We ran HSE06+D3 on hexagonal nitrogen (N) [P6$_{3}$/mmc] (-1% biaxial strain in the (0001) plane) and found that its calculated energy band gap is 9.22 eV. Experimentally, N2 (Pa-3) has an optical gap of 8.5 eV (film, 6 K, VUV absorption).